Sn4Pd in Ccce, no. 68 was studied in PET-MAD-S 1.6 (machine-learned potential), where its V/N equals 24.2 Å³/atom. Measurements on Sn4Pd (Ccce) find a volume of 23.55 Å³/atom (diffraction).
CdY3Al2 in P4/mmm was studied in DFT-PBEsol, where its V/N equals 23.5 Å³/atom.
Within DFT-HSE06, rock-salt VC is found to have a V/N of 8.7 Å³/atom. In experiments on it, the volume is 9.14 Å³/atom (diffraction).
In2AsP in Cm was studied in DFT-PBEsol, where its V/N equals 26.8 Å³/atom.
NaAlTe2 in P-3m1 was studied in vdW-DF2, where its V/N equals 29.6 Å³/atom.
Within DFT-r2SCAN, MnTaO2F4 in P4/mmm, no. 123 ((2+2) SL) (remark: not the ground state) is found to have a V/N of 14.8 Å³/atom.
Pt2NiCo in Pmmm, no. 47 ((3+3) SL) was studied in DFT-PBEsol, where its V/N equals 12.9 Å³/atom.
Within DFT-PBEsol, Cu2PdPtCo2 in P-4m2, no. 115 is found to have a V/N of 14.3 Å³/atom.
GaInAg4 in C2/m, no. 12 ((2+2) SL) was studied in DFT-PBEsol, where its V/N equals 17.4 Å³/atom.
Within PET-OMat-S (machine-learned potential), MnPd2Pt2Ni3 in I4mm (1 + 1 superlattice) is found to have a V/N of 13.6 Å³/atom.
PtCo2Ti in P4/mmm, no. 123 was studied in DFT-r2SCAN (remark: doubtful), where its V/N equals 12.9 Å³/atom.
Within MACE-MPA-0 (machine-learned potential), Ga2In2PN2Sb in C2, no. 5 ((1+1) SL) is found to have a V/N of 19.6 Å³/atom.
In2ZnGeAs2P2 in Fmm2, no. 42 ((1+1) SL) was studied in DFT-PBEsol, where its V/N equals 23.8 Å³/atom.
Within DFT-PBEsol, CuNb5 in Cmmm, no. 65 is found to have a V/N of 16.5 Å³/atom.
HgMgCd4Se4Te2 in Pmm2, no. 25 ((1+1) SL) was studied in DFT-PBEsol, where its V/N equals 29.9 Å³/atom.
Within DFT-PBEsol, AgK2F5 in P4/mmm, no. 123 is found to have a V/N of 17.9 Å³/atom.
Within DFT-PBEsol, BiNiRhSrSb in P4/nmm, no. 129 ((1+1) SL) is found to have a V/N of 21.7 Å³/atom.
Within PET-OMat-S (machine-learned potential), L11 PtCu in R-3m is found to have a V/N of 13.9 Å³/atom.
ScRbSeS in Pc, no. 7 ((2+2) SL) was studied in DFT-r2SCAN, where its V/N equals 26.0 Å³/atom.
Ac2H2ClFI2 in R3m, no. 160 ((1+1) SL) was studied in rVV10, where its V/N equals 25.9 Å³/atom.
Within PET-OMat-S (machine-learned potential), Co4LiGaGe2 in P4/mmm (1 + 1 superlattice) is found to have a V/N of 11.5 Å³/atom.
ZnSnGePBi in P1, no. 1 was studied in DFT-PBEsol, where its V/N equals 24.3 Å³/atom.
AlLu3O in Pm-3m, no. 221 was studied in DFT-r2SCAN, where its V/N equals 19.3 Å³/atom.
Within mBEEF, Nb2Hf2C2SeS in P-6m2, no. 187 ((1+1) SL) is found to have a V/N of 14.5 Å³/atom.